Computed values

HSE06@PBE predicts that a sheet of SnPtSe4 has an ionization potential (IP) of 5.94 eV.
PBE+D3(BJ) predicts that Cs3P (Fm-3m) (at 2 GPa) has a G_H of 7.18 GPa, a modulus of elasticity (Hill average) of 19.60 GPa, an elastic stiffness coefficient c11 of 25.83 GPa, an elastic stiffness coefficient c12 of 23.28 GPa and an elastic stiffness coefficient c44 of 18.27 GPa.
DFT-PBEsol gives PbSnSSe (R3m) a ΔE_f of -0.49 eV/atom.
DFT (LDA) gives HgZnSe2 (P3m1) a K_0 of 62 GPa.
revPBE gives Cd2SO4 (#13) an orientationally averaged effective hole mass (harmonic average) of 0.597 m₀.
DFT-PBEsol gives ordered In1.5Ga0.5NAs (#115) ((100) plane strained biaxially by +1%) an atomic volume of 20.0 Å^3/atom.
DFT (LDA) gives LiGaBr4 (Cmmm) an atomic volume of 23.8 Å^3/atom.
DFT-PBE predicts that Ti4Cr2CN (#164) has a DOS near E_F (about ±0.2 eV) of 0.658 states/eV per atom, a spin polarization near the Fermi level of -4.88 % and a maximum local spin moment of 2.026 μ_B.
DFT-HSE06 gives ordered In0.5Ga0.5P (#156) a calculated band gap of 1.50 eV. Experiment gives In0.5Ga0.5P (alloy, F-43m) a band gap of 1.9 eV (298 K, direct, random alloy (disordered Ga/In)).
rev-vdW-DF2 gives Al3B5N8 (Pmm2) (at 1 GPa) an atomic volume of 10.0 Å^3/atom.
PET-MAD-S 1.6 (machine-learned potential) predicts that NbRuO4 (Cmmm) (-0.5% biaxial strain in the (010) plane) has an atomic volume of 11.0 Å^3/atom.
DFT-PBEsol gives SnPb2SeTe2 (#164) (uniaxial strain ∥ [11-20]: +2.4%) an E_strain of 2.897 meV atom⁻¹ and a uniaxial normal stress (compression negative) of 1.262 GPa.
DFT-PBEsol gives ordered MgSn0.25Ge0.25Si0.5O3 (#1) an effective mass of electrons of 0.47 m₀.
DFT-PBEsol predicts that D019 Ti3Sn (P63/mmc) (at 12 GPa) has a calculated band gap of 0.00 eV.
DFT-PBEsol predicts that zinc blende InP (#216) ((001) plane strained biaxially by +1%) has a calculated E_g (direct) of 0.263 eV. In experiments on unstrained InP (cubic, F-43m), the band gap is 1.34 eV (293 K).
PET-OMat-S (machine-learned potential) predicts that alumotantite (AlTaO4) (uniaxial strain ∥ [010]: +2%) has an E_strain of 3.807 meV atom⁻¹ and a uniaxial normal stress (compression negative) of 5.902 GPa.
PBE+U gives GdPrNi7P4 (gadolinium praseodymium nickel phosphide) (#31) an atomic volume of 13.8 Å^3/atom.
rSCAN predicts that Mg2CdIn2SiO8 (#8) ((001) plane strained biaxially by +1.6%) has an orientationally averaged effective hole mass (harmonic average) of 2.404 m₀, an E_strain of 4.090 meV atom⁻¹ and a mean in-plane normal stress in the tension-positive convention of 3.625 GPa.
HSE06@PBE predicts that ordered AlTe0.5Se0.25S0.25 (#156) has a calculated E_g (direct) of 2.035 eV.
SevenNet-l3i5 (machine-learned potential) predicts that Ta2VCN2 (#156) has a lowest Γ-point phonon frequency excluding acoustic modes (imaginary reported as negative) of 90.43 cm^-1.
PET-MAD-S 1.6 (machine-learned potential) predicts that ordered Sc0.75In0.25N (#166) (uniaxial ε_[0001] = -4.5%, ε_⊥ = 0) has an E_strain of 30.65 meV atom⁻¹ and a uniaxial normal stress (compression negative) of -19.40 GPa.
DFT-PBEsol predicts that MgInAlO4 (magnesium indium aluminum oxide) (#74) (ε_biax = -2.25% in the (001) plane, all other strains zero) has an effective mass of electrons of 0.31 m₀.
HSE06@PBE predicts that rutile GeO2 (P42/mnm) has a calculated band gap of 3.42 eV. Measurements on it find a band gap of 4.6 eV (rutile, single crystal, spectroscopic ellipsometry).
DFT-PBE gives CrVO3 (R3c) (+4.5% shear strain between [1-100] and [11-20]) a total magnetic moment per atom of 0.20 μB/atom.